magnesium zirconium trioxide (P4mm, No. 99)
functional: DFT (LDA)
remark: doubtful
energy of formation: -3.1 eV per atom

Ta5CN4 (R-3m, No. 166), at 3 GPa
functional: DFT (PBE)
density of states within about 0.2 eV of the Fermi level: 0.371 states/eV per atom

Ga3AlO6 (Cm), -0.75% uniaxial strain along [001]
functional: DFT (PBE)
volume: 11 Å³ per atom

LiCrNBr (P-6m2, No. 187), at 4 GPa
functional: vdW-DF-cx
net moment: 0.3 μB per atom

novgorodovaite (CaCH2O3Cl), +2% biaxial strain in the (001) plane, other dimensions held
functional: DFT (PBEsol)
remark: doubtful
hole mass (harmonic mean over directions): 3.089 m_e

1T-tin(IV) selenide (P-3m1, No. 164)
functional: PBE+D3(BJ)
elastic constant C33: 30.87 GPa
elastic constant C44: 10.78 GPa

TiO2 (P3121)
functional: rSCAN
volume: 20 Å³ per atom
measured: TiO2 (P42/mnm): volume = 10.41 Å³/atom (diffraction)

MnFe2Co2 intermetallic (Imm2, No. 44), -1% uniaxial strain along [100]
functional: DFT (PBEsol)
remark: doubtful
density of states within about 0.2 eV of the Fermi level: 1.600 states/eV per atom
spin polarisation near the Fermi level: 3.99 %
largest spin moment on one atom: 1.547 μB
energy relative to the unstrained cell: 1.080 meV/atom
uniaxial stress, positive in tension: -2.431 GPa

ordered Cd0.5Zn0.5Te (P3m1, No. 156)
functional: PET-OMat-S (machine-learned potential)
volume: 33 Å³ per atom

IrNi2Cu intermetallic (I4/mmm, No. 139)
functional: optB88-vdW
net moment: 0.2 μB per atom

ordered Sc0.25Ga0.25Al0.5N (Pm, No. 6), +0.75% uniaxial strain along [010]
functional: PET-MAD-S 1.6 (machine-learned potential)
energy relative to the unstrained cell: 0.512 meV/atom
uniaxial stress, positive in tension: 1.895 GPa

InCu7O4 (C2/m), -3% biaxial strain in the (001) plane
functional: LDA+U
calculated band gap: 0.5 eV

ordered Ba1.5Sr0.5NiO3 (Cc, No. 9)
functional: DFT (r2SCAN)
calculated gap between filled and empty bands at the mesh's k-points, which can be wider than the band gap (0 if under 0.1 eV): 1.37 eV

ScAl3N4 (P3m1), at 16 GPa
functional: TPSS
hole mass (harmonic mean over directions): 1.252 m_e

Mn2SeTe (P2/m)
functional: WC
net moment: 0.0 μB per atom

Y2Ag2V3O10 (yttrium silver vanadium oxide) (I4/mmm, No. 139)
functional: PBE+U
largest spin moment on one atom: 1.030 μB